DFT results

According to r2SCAN meta-GGA, trigonal Rh₂Ir₂Cu (space group P3̄m1) has a density of 15.96 g/cm³, an energy above competing phases of 80 meV/atom, a cohesive energy of 5.75 eV/atom and a states at Fermi level of 1.19 per eV per atom.
At the r2SCAN+D4 level, the (041) surface of BiICl4 (space group C2/c) shows a surface energy of 0.13 J/m2.
According to the study of doping limits (r2SCAN, against HSE06's band edges), OsSeS (space group P213) has a p-type doping limit above the valence-band top of -0.35 eV and a n-type doping limit below the conduction-band bottom of -1.51 eV.
According to r2SCAN meta-GGA, cubic BaRuO₃ (barium ruthenium trioxide) (space group Pn3̄) has a largest atomic moment of 0.66 μB, a magnetisation of 0.00 T, a size of the spin polarisation at Fermi level of 96 % and a lead of parallel spins over the best other order of -4 meV per magnetic atom. Experimentally, BaRuO3 (3C cubic perovskite, Pm-3m) has a saturation moment per atom of 0.16 μB.
According to r2SCAN+rVV10, triclinic Cs₆TlPb₅Br₁₈ (space group P1̄) has a density of 4.93 g/cm³, an energy above competing phases of 23 meV/atom and a cohesive energy of 3.08 eV/atom.
At the r2SCAN meta-GGA level, Nb24O25 (space group P4/mmm) shows a net moment of 0.00 μB/atom.
At the r2SCAN meta-GGA level, Ti2GeO6 (space group Ibam) shows a volume of 17.2 Å³/atom.
According to r2SCAN meta-GGA, cubic Ta₇Ru₁₆Al₉ (110) (space group Fm3̄m) has a surface energy of 2.81 J/m2.